Task: estimate the DFT-HSE06 result for monoclinic CsRbAgSb in #11.
Answer: cell volume per atom 40.9 Å³ per atom

Q: What does DFT-PBEsol give for hexagonal ScAl<sub>2</sub>P<sub>6</sub> in #191?
A: The cell volume per atom is 17.4 Å³ per atom.

Task: estimate the PET-MAD-S 1.6 (machine-learned potential) result for orthorhombic AlWN<sub>3</sub> in #26.
Answer: cell volume per atom 12.5 Å³ per atom

Task: estimate the DFT-PBEsol result for orthorhombic CaPb<sub>2</sub>Hf<sub>3</sub>O<sub>9</sub> in #65 (at a pressure of 4.5 GPa).
Answer: cell volume per atom 13.4 Å³ per atom

Task: estimate the PET-OMat-S (machine-learned potential) result for tetragonal RuPtCoAl<sub>3</sub> in #99.
Answer: cell volume per atom 13.3 Å³ per atom

Task: estimate the MS2 result for tetragonal Ga<sub>2</sub>CS in #122.
Answer: cell volume per atom 16.2 Å³ per atom

Task: estimate the DFT-PBEsol result for rhombohedral Zr<sub>2</sub>Ti<sub>2</sub>CN<sub>3</sub> in #160 (+1.2% [0001] uniaxial strain).
Answer: cell volume per atom 10.8 Å³ per atom

Task: estimate the PBEsol+D3(BJ) result for orthorhombic CS<sub>2</sub> in #62 (at a pressure of 2 GPa).
Answer: cell volume per atom 20.1 Å³ per atom

Q: What does HSE06+D3 give for C2H12F6N6Ti in C2/m (-1.2% biaxial strain in the (001) plane)?
A: The cell volume per atom is 9.5 Å³ per atom.

Q: What does SevenNet-l3i5 (machine-learned potential) give for Fe3Ni in P2/m (+1% uniaxial strain along [100])?
A: The cell volume per atom is 11.6 Å³ per atom.

Task: estimate the DFT-r2SCAN result for Sn2BiSbTe5 in P1.
Answer: cell volume per atom 34.8 Å³ per atom

Q: What does MACE-MPA-0 (machine-learned potential) give for tetragonal LaMnTiSn<sub>2</sub> in #119?
A: The cell volume per atom is 23.6 Å³ per atom.

Q: What does DFT-PBEsol give for Hf2TaCo9 in R-3m (+0.75% biaxial strain in the (0001) plane)?
A: The cell volume per atom is 12.2 Å³ per atom.

Q: What does DFT-PBEsol give for cubic Mo<sub>3</sub>Au in #223?
A: The cell volume per atom is 15.6 Å³ per atom.

Q: What does DFT (LDA) give for L12 Pt3In in Pm-3m?
A: The cell volume per atom is 15.6 Å³ per atom.
Experimentally, Pt3In (Pm-3m) has a volume of 15.86 Å³/atom (diffraction).

Task: estimate the DFT-r2SCAN result for tetragonal TiTa<sub>7</sub> in #123 (+2% [001] uniaxial strain).
Answer: cell volume per atom 18.1 Å³ per atom

Task: estimate the DFT-PBEsol result for trigonal ordered In<sub>0.25</sub>Al<sub>0.75</sub>Sb<sub>0.25</sub>As<sub>0.75</sub> in #156.
Answer: cell volume per atom 25.7 Å³ per atom

Task: estimate the DFT-r2SCAN result for monoclinic InBiSe<sub>2</sub> in #12.
Answer: cell volume per atom 30.9 Å³ per atom

Q: What does rev-vdW-DF2 give for rhombohedral Bi<sub>8</sub>Te<sub>3</sub> in #166 (-2% [0001] uniaxial strain)?
A: The cell volume per atom is 35.0 Å³ per atom.

Q: What does rev-vdW-DF2 give for trigonal ZrMo<sub>3</sub>Se<sub>2</sub>Te<sub>6</sub> in #156?
A: The cell volume per atom is 25.4 Å³ per atom.

Q: What does SevenNet-l3i5 (machine-learned potential) give for monoclinic CuAgGeS<sub>3</sub> in #8 (biaxially strained by -1.5% in the (001) plane)?
A: The cell volume per atom is 20.5 Å³ per atom.

Task: estimate the PET-OMat-S (machine-learned potential) result for Cu2MnSiS3Se in Cm (at 5 GPa).
Answer: cell volume per atom 18.2 Å³ per atom

Q: What does DFT-r2SCAN give for orthorhombic RhPd<sub>3</sub> in #65?
A: The cell volume per atom is 14.6 Å³ per atom.

Q: What does MACE-MPA-0 (machine-learned potential) give for triclinic ordered Zn<sub>0.4</sub>Cd<sub>0.6</sub>Se<sub>0.1</sub>S<sub>0.1</sub>Te<sub>0.8</sub> in #1 (biaxially strained by +0.5% in the (001) plane)?
A: The cell volume per atom is 32.1 Å³ per atom.